First-principles data

ReMoO6 [P4/mmm], +0.8% biaxial strain in the (001) plane; GGA-PBEsol; average volume per atom: 13.7 Å³ per atom
Mg2Zn2SSe3 [#156], (0001) biaxial strain, ε = -1%; PBE0@PBE; computed minimum direct band gap: 3.662 eV
CrFeTe2 [#164]; AM05; net magnetization: 1.00 μB per atom
InGaPAs [#25], (001) biaxial strain, ε = -1.5%; GGA-PBE (remark: doubtful: the gap is so narrow that the bands may be crossed or inverted); computed bandgap energy: 0.12 eV
omega-WB2, (10-10) biaxial strain, ε = -1.6%; PET-OMat-S (machine-learned potential); average volume per atom: 9.0 Å³ per atom [expt.: unstrained WB2 (P63/mmc): volume 8.91 Å³/atom (diffraction)]
MoReS4, sheet; revPBE; workfunction: 4.38 eV
In4Te2SeS [#8]; r²SCAN; orientationally averaged effective hole mass (harmonic average): 0.239 m_e
Sn3Zn2O5 [#166]; vdW-DF-cx; average volume per atom: 13.5 Å³ per atom
InGaTe2, sheet; GGA-PBE; average in-plane Young's modulus of the sheet: 44.80 N/m
W2Pt [#225], same cell size and shape as W2Ni; GGA-PBEsol; DOS within ~0.2 eV of EF: 0.856 states/eV per atom; mean magnitude of the group velocity on the Fermi surface: 5.792 10⁵ m/s
VW2 [#69], (001) biaxial strain, ε = +1.6%; GGA-PBEsol; average volume per atom: 15.1 Å³ per atom
LuScTaNbO8 [P2], +3% biaxial strain in the (010) plane; GGA-PBEsol (remark: doubtful); CBM effective mass: 4.38 m_e